According to PBEsol, manganese replacing nickel (MnNi) in Ag1 Al1 Ni1 Ta1 (F$\bar{4}$3m) (1/8 substitution) has a length of lattice vector a of 6.187 Å, an average nearest-neighbor distance at the 8-coordinate dopant site of 2.675 Å and an atomic volume change ΔΩ/Ω$_{0}$ of 0.019 %.

At the PBEsol level, Cu1 Mg6 Pd2 (P$\bar{3}$m1) (remark: without LO-TO splitting) shows a highest-frequency Γ mode without LO–TO splitting of 313 1/cm.

At the PET-OMat-S (machine-learned potential) level, Br1 Cs5 H4 (C2/m) (remark: without LO-TO splitting) shows a highest-frequency Γ mode without LO–TO splitting of 590 1/cm.

According to HSE06, a film, in (100) orientation, of Ni1 Sc1 Sn1 (thickness of about 10 Å, with substitution of the outermost Sn by Ge) has a calculated bandgap of 0.00 eV.

According to PBEsol, a neutral gallium vacancy (VGa) (8-fold site) in Ba1 Ga4 Mg6 (P$\bar{6}$m2) (33 atoms/cell) has an electronic DOS in a window of about ±0.4 eV centered on the Fermi energy of 0.344 states/eV per atom.

At the HSE06 level, a two-dimensional structure of Cr1 Se8 V3 (R$\bar{3}$m) (1-layer-thick film) (remark: doubtful: the cells may be in different spin or electronic states, so their differences needn't come from the stated change) shows a magnetic moment of 0.46 μB/atom.

According to HSE06, an Ir3 V1(0001) slab (P6$_{3}$/mmc) (film 8.6 angstroms in thickness) has a workfunction of 5.58 eV.

According to optB88-vdW, dinickel silicide (I4/mmm) has an average volume per atom of 12.5 Å³/atom. Experiment gives Ni2Si (P63/mmc) a volume of 10.22 Å³/atom (diffraction).